{"formula": "Re1 S2 Se2 W1", "sg": "R3m", "xc": "DFT (LDA)", "density of states within about 0.2 eV of the Fermi energy [states/eV per atom]": 0.539}
{"formula": "Ag2 Pd1 Sn1", "sg": "P4/nmm", "case": "at the lattice parameters of Ag₂NiSn", "xc": "DFT (PBE)", "density of states within about 0.2 eV of the Fermi energy [states/eV per atom]": 0.339}
{"formula": "Au1 Hf3 Zn2", "sg": "P3̄m1", "xc": "DFT (PBE)", "density of states within about 0.2 eV of the Fermi energy [states/eV per atom]": 0.951}
{"formula": "NbC", "sg": "Fm-3m", "case": "on the lattice of HfC", "xc": "DFT (LDA)", "density of states within about 0.2 eV of the Fermi energy [states/eV per atom]": 0.402, "mean carrier speed at the Fermi energy [10⁵ m/s]": 7.549, "Hill-averaged shear modulus G_H [GPa]": 174.1, "isotropic Young's modulus in the Voigt–Reuss–Hill (VRH) scheme [GPa]": 410.9, "elastic modulus C12 [GPa]": 83.98, "elastic modulus C44 [GPa]": 161.1, "experimental value": "unstrained NbC (Fm-3m): shear modulus 198 GPa (room-temperature experiment of Brown et al. 1966), Young's modulus 580 GPa; unstrained NbC (rock salt, Fm-3m): C12 200 GPa (single crystal), C44 150 GPa (single crystal)"}
{"formula": "Pt3 S1 Se5", "sg": "P3m1", "case": "(0001)-plane biaxial strain: -2%", "xc": "optB88-vdW", "density of states within about 0.2 eV of the Fermi energy [states/eV per atom]": 0.192}
{"formula": "NiAs-type MnSb", "case": "(0001)-plane biaxial strain: -1%", "xc": "DFT (PBE)", "density of states within about 0.2 eV of the Fermi energy [states/eV per atom]": 0.620, "spin polarization ratio near the Fermi energy [%]": -11.01, "maximum local spin moment [μB]": 3.184, "strain energy [meV atom⁻¹]": 1.575, "mean biaxial stress (tension positive) [GPa]": -1.157, "experimental value": "unstrained MnSb (NiAs type, P63/mmc): ordered moment 3.3 μB (powder, for Mn, 293 K, magnetic form factor extrapolated to zero scattering vector, neutron diffraction)"}
{"formula": "3R-NbSe2", "sg": "R3m", "case": "-1.5% biaxial strain in the (0001) plane", "xc": "PBE+D3(BJ)", "density of states within about 0.2 eV of the Fermi energy [states/eV per atom]": 0.834, "mean carrier speed at the Fermi energy [10⁵ m/s]": 2.667, "strain energy [meV atom⁻¹]": 6.347, "mean biaxial stress (tension positive) [GPa]": -2.998}
{"formula": "Au2AgSn", "sg": "P-6m2", "case": "+1.6% biaxial strain in the (0001) plane, other dimensions held", "xc": "DFT (PBEsol)", "density of states within about 0.2 eV of the Fermi energy [states/eV per atom]": 0.514, "mean carrier speed at the Fermi energy [10⁵ m/s]": 7.504, "strain energy [meV atom⁻¹]": 5.548, "mean biaxial stress (tension positive) [GPa]": 2.674}
{"formula": "O2 Sn1 Zn1", "sg": "P4/mmm", "xc": "PBE+U+D3(BJ)", "density of states within about 0.2 eV of the Fermi energy [states/eV per atom]": 0.224, "mean carrier speed at the Fermi energy [10⁵ m/s]": 6.129}
{"formula": "Nb1 Sb1 Te4", "sg": "P6̄m2", "xc": "DFT (PBE)", "density of states within about 0.2 eV of the Fermi energy [states/eV per atom]": 0.741}
{"formula": "C2 Si1 W1", "sg": "P3m1", "case": "uniaxially strained by +1% along [112̄0], zero transverse strain", "xc": "DFT (r2SCAN)", "density of states within about 0.2 eV of the Fermi energy [states/eV per atom]": 0.348}
{"formula": "B2 MgSc", "case": "[110] axis strained uniaxially by +2%", "xc": "r²SCAN+rVV10", "density of states within about 0.2 eV of the Fermi energy [states/eV per atom]": 1.079, "mean carrier speed at the Fermi energy [10⁵ m/s]": 3.497, "strain energy [meV atom⁻¹]": 2.276, "uniaxial stress σ (positive in tension) [GPa]": 1.640}
{"formula": "Re1 S2 Se2 Ta1", "sg": "P6̄m2", "xc": "PBE+D3(BJ)", "density of states within about 0.2 eV of the Fermi energy [states/eV per atom]": 0.735}
{"formula": "L10 MnPd", "sg": "P4/mmm", "xc": "DFT (PBE)", "remark": "not the ground state", "density of states within about 0.2 eV of the Fermi energy [states/eV per atom]": 0.378, "mean carrier speed at the Fermi energy [10⁵ m/s]": 6.298, "spin polarization ratio near the Fermi energy [%]": -33.00, "maximum local spin moment [μB]": 4.222, "experimental value": "MnPd (CuAuI type, P4/mmm): ordered moment 4.4 μB (for Mn, 298 K, neutron diffraction)"}
{"formula": "Ni1 Pd1 Si4 Ti2", "sg": "Pm", "case": "[001] axis strained uniaxially by +1.2%", "xc": "DFT (PBE)", "density of states within about 0.2 eV of the Fermi energy [states/eV per atom]": 0.466}
{"formula": "P1 W1", "sg": "P6̄m2", "case": "[112̄0] axis strained uniaxially by +1%", "xc": "DFT (r2SCAN)", "density of states within about 0.2 eV of the Fermi energy [states/eV per atom]": 0.380, "mean carrier speed at the Fermi energy [10⁵ m/s]": 6.789}
{"formula": "Ag1 In1 S2", "sg": "P3m1", "xc": "DFT (LDA)", "density of states within about 0.2 eV of the Fermi energy [states/eV per atom]": 0.169, "ΔE (vs. I4̄2d phase) [meV atom⁻¹]": 98.43}
{"formula": "Co1 Fe2 Pd1", "sg": "R3m", "case": "at the lattice parameters of Fe₂CoNi", "xc": "DFT (PBE)", "density of states within about 0.2 eV of the Fermi energy [states/eV per atom]": 1.260, "mean carrier speed at the Fermi energy [10⁵ m/s]": 2.198, "spin polarization ratio near the Fermi energy [%]": -37.36, "maximum local spin moment [μB]": 2.603}
{"formula": "Rh", "xc": "DFT (r2SCAN)", "density of states within about 0.2 eV of the Fermi energy [states/eV per atom]": 1.247, "mean carrier speed at the Fermi energy [10⁵ m/s]": 6.344, "Hill-averaged shear modulus G_H [GPa]": 164.3, "isotropic Young's modulus in the Voigt–Reuss–Hill (VRH) scheme [GPa]": 412.8, "elastic modulus C11 [GPa]": 449.2, "elastic modulus C12 [GPa]": 199.3, "experimental value": "shear modulus 153 GPa, Young's modulus 386 GPa (fcc), C11 413 GPa (single crystal), C12 194 GPa (single crystal)"}
{"formula": "Ta1 W2", "sg": "Fmmm", "xc": "rev-vdW-DF2", "density of states within about 0.2 eV of the Fermi energy [states/eV per atom]": 0.454, "mean carrier speed at the Fermi energy [10⁵ m/s]": 7.729}
{"formula": "Ag1 Ta1 W3", "sg": "Cm", "case": "[001] axis strained uniaxially by -1%", "xc": "DFT (PBE)", "remark": "doubtful: the average over energy may be far from the value at the Fermi level itself, and can even change the other way", "density of states within about 0.2 eV of the Fermi energy [states/eV per atom]": 0.648}
{"formula": "CaCu5-type SrCu₅", "case": "(0001)-plane biaxial strain: +1.5%", "xc": "DFT (r2SCAN)", "density of states within about 0.2 eV of the Fermi energy [states/eV per atom]": 0.432, "strain energy [meV atom⁻¹]": 2.974, "mean biaxial stress (tension positive) [GPa]": 1.986}
{"formula": "Hf2 S1 Se2 Te1", "sg": "P3m1", "case": "+2.25% [112̄0]/[0001] shear strain", "xc": "DFT (PBE)", "remark": "doubtful", "density of states within about 0.2 eV of the Fermi energy [states/eV per atom]": 0.142}
{"formula": "VSnSe4", "sg": "P3m1", "case": "-3% biaxial strain in the (0001) plane, other dimensions held", "xc": "PBE+D3(BJ)", "density of states within about 0.2 eV of the Fermi energy [states/eV per atom]": 0.362, "spin polarization ratio near the Fermi energy [%]": 58.91, "maximum local spin moment [μB]": 1.215, "strain energy [meV atom⁻¹]": 18.77, "mean biaxial stress (tension positive) [GPa]": -4.707}